Calculated properties

## CrB [Cmcm]
HSE06+D3 results
remark: in its own antiferromagnetic order
net magnetization: 0.0 μB per atom

## ZrAu2 [I4/mmm]
HSE06+D3 results
remark: in its own antiferromagnetic order
net magnetization: 0.0 μB per atom

## Cr3B4 [Immm]
MS2 results
net magnetization: 0.3 μB per atom

## cobalt ferrite [Imma]
PBE0 results
net magnetization: 0.4 μB per atom
measured: CoFe2O4 (inverse spinel, Fd-3m): saturation moment per atom = 0.529 μB (extrapolated to 0 K)

## C15 Cr2Zr [Fd-3m]
DFT-r2SCAN results
remark: in its own antiferromagnetic order
net magnetization: 0.0 μB per atom

## Ti4CdCu3O12 [Im-3]
BLYP results
remark: in its own antiferromagnetic order
net magnetization: 0.0 μB per atom

## heazlewoodite (nickel subsulphide)
optB86b-vdW results
net magnetization: 0.0 μB per atom

## kagome Sn2Fe3 [R-3m]
AM05 results
net magnetization: 1.2 μB per atom
measured: net moment = 1.18 μB/atom (roughly, at 5 K)

## Magnéli phase V5O9
r2SCAN+D3 results
net magnetization: 0.5 μB per atom

## CdI2-type titanium(IV) telluride
r2SCAN+rVV10 results
net magnetization: 0.0 μB per atom

## BaFe12O19 [P63/mmc]
DFT-PBE results
net magnetization: 0.6 μB per atom
measured: saturation moment per atom = 0.625 μB (M-type hexaferrite, magnetoplumbite)

## Mn3Al2Si3O12 [Ia-3d]
SCAN results
remark: in its own antiferromagnetic order
net magnetization: 0.0 μB per atom

## helvine (Mn4Be3Si3O12S)
rVV10 results
remark: in its own antiferromagnetic order
net magnetization: 0.0 μB per atom

## D022 TaPd3 [I4/mmm]
BLYP results
net magnetization: 0.0 μB per atom

## Y-124 (Y-124)
revPBE results
net magnetization: 0.0 μB per atom

## Heusler Ni2HfAl [Fm-3m]
optB88-vdW results
net magnetization: 0.0 μB per atom

## Rh3Ce [Pm-3m]
MS2 results
net magnetization: 0.0 μB per atom

## Ir2EuSi2 [I4/mmm]
PBE0 results
net magnetization: 1.4 μB per atom

## AlB2-type VB2 [P6/mmm]
MS2 results
net magnetization: 0.0 μB per atom

## CeAl2 [Fd-3m]
optB86b-vdW results
net magnetization: 0.3 μB per atom

## h-holmium manganite
DFT (LDA) results
remark: in its own antiferromagnetic order; 4f moments left out
net magnetization: 0.0 μB per atom

## Ni3(BO3)2 [Pnnm]
RPBE results
remark: in its own antiferromagnetic order
net magnetization: 0.0 μB per atom

## triiron silicide [Fm-3m]
vdW-DF-cx results
net magnetization: 1.2 μB per atom
measured: saturation moment per atom = 1.21 μB (D0_3 (AlFe3 type), 6.5 K)

## double perovskite EuBa2SbO6
DFT (LDA) results
net magnetization: 0.6 μB per atom